Computed values

We ran DFT-r2SCAN on magnesium carbide (MgC2) (space group P42/mnm) (under biaxial strain of -1.5% in the (100) plane) and found that its effective mass of electrons is 0.43 m_e.
We ran r2SCAN+D3(BJ)+SOC on C8H28F6N2O4V2 (space group P-1) and found that its computed band-gap energy is 2.09 eV.
We ran LC-ωPBE on the Ti-Ru-Ni-Bi compound Ti2RuNiBi2 (space group I-42d) (remark: without LO-TO splitting) and found that its highest optical phonon frequency at Γ is 290 cm⁻¹.
When SeBr3 (space group Cm) (cell parameters taken from TeBr3) is calculated with TASK (remark: doubtful), the hole effective mass (harmonic mean over directions) is 3.867 m_e.
When β-MoSi2 (under biaxial strain of -0.8% in the (10-10) plane) is calculated with BEEF-vdW (remark: doubtful: the gap is so narrow that the bands may be crossed or inverted), the computed band-gap energy is 0.05 eV.
As measured, BaPbF6 (R-3m) has a volume of 15.08 Å³/atom (diffraction). When barium lead fluoride (BaPbF6) (space group R-3) is calculated with PET-MAD-S 1.6+D3(BJ) (machine-learned potential), the volume is 14.9 Å³ per atom.
We ran BEEF-vdW on magnesium mercury telluride (MgHg3Te4) (space group P-43m) and found that its volume is 37.5 Å³ per atom.
When Ti5Ni6Al (space group Immm) is calculated with DFT-HSE06, the computed band-gap energy is 0.00 eV.
As measured, ZnTe (phase not stated) has a band gap of 2.25 eV (direct, mainly room-temperature values). When zinc telluride (ZnTe) (space group R-3m) is calculated with HSE06+D3(BJ), the computed band-gap energy is 1.52 eV.
We ran WC on cesium rhodium bromide (Cs2RhBr5) (space group P4/mmm) (remark: doubtful) and found that its DOS within ~0.2 eV of E_F is 1.218 states/eV per atom.
When Rb2GeSe2O8 (space group R-3m) is calculated with SevenNet-l3i5 (machine-learned potential) (remark: without LO-TO splitting), the highest optical phonon frequency at Γ is 918 cm⁻¹.
We ran DFT-r2SCAN on the Ag-Ni-In compound AgNi8In3 (space group R3m) and found that its ρ_calc is 9.565 g/cm^3, its average nearest-neighbour interatomic distance is 2.534 Å, its a-axis length is 4.837 Å, its unit-cell edge length c is 23.70 Å and its mean first-shell distance at the Ni site is 2.527 Å.
We ran DFT-r2SCAN on YCo2NiGa4 (space group R-3m) (-1.5% uniaxial strain along [0001], other dimensions held) and found that its DOS within ~0.2 eV of E_F is 0.522 states/eV per atom, its energy relative to the unstrained structure is 1.872 meV atom⁻¹ and its axial stress under uniaxial loading (tensile positive) is -2.732 GPa.
We ran DFT-r2SCAN on niobium ruthenium platinum silicide (Nb2RuPt3Si4) (space group P-4m2) (under 15 GPa) and found that its a-axis length is 3.738 Å, its unit-cell edge length c is 10.38 Å, its ρ_calc is 11.27 g/cm^3, its average nearest-neighbour interatomic distance is 2.412 Å and its average of the 12 shortest interatomic distances from the Nb site is 2.906 Å.
We ran BEEF-vdW on tantalum zirconium selenide (TaZrSe2) (space group P63/mmc) and found that its E_form is -0.46 eV/atom.
We ran DFT-PBEsol on Sr4PBiO (space group I4mm) and found that its E_form is -1.56 eV/atom.
Experiment gives unstrained MnNi (Pm-3m) a volume of 13.23 Å³/atom (diffraction). When B2 MnNi (under biaxial strain of +0.5% in the (001) plane) is calculated with DFT (LDA), the volume is 11.3 Å³ per atom.
When SiGe7P16 (space group R-3) is calculated with PET-OMat-S (machine-learned potential), the volume is 18.0 Å³ per atom.
We ran rev-vdW-DF2 on mercury zinc telluride (Hg2Zn3Te5) (space group I-4m2) (+3% biaxial strain parallel to (001), zero out-of-plane strain) and found that its energy relative to the unstrained structure is 14.59 meV atom⁻¹ and its average in-plane normal stress (+ tensile, − compressive) is 2.341 GPa.
When AuTa3 (Pm-3n) is measured, the band gap is 0 eV (A15, a metal, no gap). When A15 AuTa3 is calculated with DFT-PBEsol, the computed band-gap energy is 0.00 eV.
We ran rVV10 on FeNb2S6 (space group Cm) (+0.8% uniaxial strain along [010]) and found that its energy relative to the unstrained structure is 0.488 meV atom⁻¹ and its axial stress under uniaxial loading (tensile positive) is 1.037 GPa.
We ran DFT-r2SCAN on the U-Co-Ni-Pb compound UCo2Ni2Pb (space group Imm2) (remark: doubtful: the average over energy may be far from the value at the Fermi level itself, and can even change the other way) and found that its DOS within ~0.2 eV of E_F is 0.737 states/eV per atom.
We ran v2-sregTM on the Nb-Ni-Bi compound Nb2NiBi (space group P21/m) (under biaxial strain of +0.5% in the (010) plane) and found that its computed band-gap energy is 0.00 eV.
When PbGe3Te4 (space group R3m) (under 3 GPa) is calculated with DFT-HSE06, the computed min. direct gap is 0.676 eV and the median optical transition energy E_med is 2.251 eV.